Ni2Si(P2O7)2 (C2/c): calculated and measured properties

### Volume
| source | value | notes |
|---|---|---|
| r2SCAN+U | 11.75 Å³/atom | calculated |
| lab | 11.64 Å³/atom | 295 K, diffraction |